PBEsol run on ordered CdS0.5Se0.5 (P3m1, #156) finished: C33 = 88.52 GPa, C44 = 13.62 GPa, isotropic Poisson ratio (VRH) = 0.371, polycrystalline P-wave velocity = 3.840 km s⁻¹, isotropic aggregate VS = 1.740 km s⁻¹, Debye characteristic temperature from elastic data = 195.9 K
PBE run on BAlP2 (P-4m2, #115) finished: C33 = 230.6 GPa, C44 = 89.13 GPa
LDA+U run on rutile SnO2 (P42/mnm) finished: C33 = 401.9 GPa, C44 = 83.19 GPa, isotropic Poisson ratio (VRH) = 0.325, polycrystalline P-wave velocity = 6.493 km s⁻¹, isotropic aggregate VS = 3.304 km s⁻¹, Debye characteristic temperature from elastic data = 479.0 K [observed: C33 449.6 GPa (cassiterite (rutile structure), 298 K), C44 103.1 GPa (single crystal, 300 K), Poisson's ratio 0.29 (298 K), longitudinal speed of sound 7.046 km/s (single crystal, Voigt-Reuss-Hill average of ultrasonic elastic constants), transverse speed of sound 3.809 km/s (single crystal, Voigt-Reuss-Hill average of ultrasonic elastic constants), Debye temperature 570 K]
rVV10 run on AlBNP (P-6m2, #187) (remark: doubtful: it relaxed to a cell whose proportions differ from the given one's by over 8%) finished: C33 = 26.44 GPa, C44 = 5.32 GPa, isotropic Poisson ratio (VRH) = 0.255
GFN1-xTB (tight binding) run on HfW3S4Se4 (P-6m2, #187) finished: C33 = 79.44 GPa, C44 = 10.94 GPa
LDA run on ordered NaCl0.5Br0.5 (R-3m, #166) finished: C33 = 43.93 GPa, C44 = 20.63 GPa, isotropic Poisson ratio (VRH) = 0.268, polycrystalline P-wave velocity = 4.081 km s⁻¹, isotropic aggregate VS = 2.296 km s⁻¹, Debye characteristic temperature from elastic data = 270.4 K
rev-vdW-DF2 run on ε-GaTe (P-6m2, #187) finished: C33 = 28.85 GPa, C44 = 9.65 GPa, isotropic Poisson ratio (VRH) = 0.241
PBEsol run on strontium selenide (SrSe2) (I4/mcm, #140), with the lattice vectors of SrS2 finished: C33 = 114.8 GPa, C44 = 38.29 GPa, isotropic Poisson ratio (VRH) = 0.315, polycrystalline P-wave velocity = 4.793 km s⁻¹, isotropic aggregate VS = 2.490 km s⁻¹, Debye characteristic temperature from elastic data = 291.2 K
PBEsol run on lithium aluminum sulfide (LiAlS2) (P3m1, #156) finished: C33 = 58.01 GPa, C44 = 11.93 GPa
r²SCAN run on ordered Si0.5Ge0.5 (P3m1, #156) finished: C33 = 189.0 GPa, C44 = 56.99 GPa, isotropic Poisson ratio (VRH) = 0.206, hardness (Vickers, empirical estimate) = 9.519 GPa, polycrystalline P-wave velocity = 6.606 km s⁻¹, isotropic aggregate VS = 4.018 km s⁻¹
AM05 run on B4 MgS finished: C33 = 77.34 GPa, C44 = 18.41 GPa
PBE run on Au (I4/mmm, #139) finished: C33 = 154.0 GPa, C44 = 29.74 GPa, isotropic aggregate VS = 1.004 km s⁻¹, Debye characteristic temperature from elastic data = 129.8 K [observed: Au (Fm-3m): transverse speed of sound 1.2 km/s (polycrystal, 295 K), Debye temperature 175 K (Bloch-Grüneisen fit to resistivity)]
RPBE run on ordered Sc0.5In0.5N (P4/mmm, #123) finished: C33 = 258.6 GPa, C44 = 124.7 GPa
r²SCAN run on Th-Pd-Al compound ThPd4Al8 (I4/mmm, #139) finished: C33 = 246.3 GPa, C44 = 66.52 GPa, isotropic Poisson ratio (VRH) = 0.262, polycrystalline P-wave velocity = 5.917 km s⁻¹, isotropic aggregate VS = 3.360 km s⁻¹, Debye characteristic temperature from elastic data = 437.8 K
PBE run on vanadium manganese cobalt arsenide (V2MnCoAs2) (R3m, #160) finished: C33 = 298.4 GPa, C44 = 80.91 GPa
optB88-vdW run on 2H-WTe2 (P63/mmc) finished: C33 = 41.91 GPa, C44 = 11.86 GPa, isotropic Poisson ratio (VRH) = 0.235
PBE run on LiRbSO4 (P63, #173) finished: C33 = 68.16 GPa, C44 = 21.51 GPa, isotropic Poisson ratio (VRH) = 0.272, polycrystalline P-wave velocity = 4.527 km s⁻¹, isotropic aggregate VS = 2.533 km s⁻¹, Debye characteristic temperature from elastic data = 335.3 K
rVV10 run on lead chloride (PbCl2) (P3m1, #156) finished: C33 = 17.86 GPa, C44 = 11.21 GPa, isotropic Poisson ratio (VRH) = 0.336 [observed: PbCl2 (orthorhombic, Pnma): Poisson's ratio 0.342 (298 K, Hill average of single-crystal constants, Brillouin scattering elastic constants)]
LDA run on 2H-WSe2 finished: C33 = 73.04 GPa, C44 = 25.67 GPa, isotropic Poisson ratio (VRH) = 0.201 [observed: WSe2 (2H, P63/mmc): C33 52.1 GPa (few layers, 300 K, Raman spectroscopy with linear chain analysis), C44 18.6 GPa (few layers, 300 K, Raman spectroscopy with linear chain analysis)]
r²SCAN run on yttrium scandium indium antimonide (Y3Sc2InSb6) (P3m1, #156) finished: C33 = 98.20 GPa, C44 = 32.28 GPa, isotropic Poisson ratio (VRH) = 0.291, polycrystalline P-wave velocity = 4.202 km s⁻¹, isotropic aggregate VS = 2.281 km s⁻¹, Debye characteristic temperature from elastic data = 248.9 K
PBEsol run on strontium magnesium oxide (Sr3MgO4) (P4/mmm, #123) finished: C33 = 183.5 GPa, C44 = 57.30 GPa, isotropic Poisson ratio (VRH) = 0.236, polycrystalline P-wave velocity = 6.106 km s⁻¹, isotropic aggregate VS = 3.588 km s⁻¹, Debye characteristic temperature from elastic data = 476.4 K
PBE+D3(BJ) run on Janus SnSSe finished: C33 = 31.10 GPa, C44 = 10.88 GPa
PBEsol run on In2NAs (P-4m2, #115) finished: C33 = 103.6 GPa, C44 = 33.93 GPa, isotropic Poisson ratio (VRH) = 0.357, hardness (Vickers, empirical estimate) = 3.953 GPa, polycrystalline P-wave velocity = 4.340 km s⁻¹, isotropic aggregate VS = 2.046 km s⁻¹
LDA run on In3GaSe4 (P3m1) finished: C33 = 36.54 GPa, C44 = 7.95 GPa